Calculated properties

Formula  Symmetry  System  Functional  Volume per atom [A^3/atom]  observed
cadmium sulfide  R3m, no. 160  at a pressure of 4.5 GPa  hybrid DFT (HSE06)  23.9  CdS (F-43m) at ambient pressure: volume = 24.81 Å³/atom (diffraction)
AgCr4MnSe8  F-43m, no. 216  -  DFT (r2SCAN)  21.6  -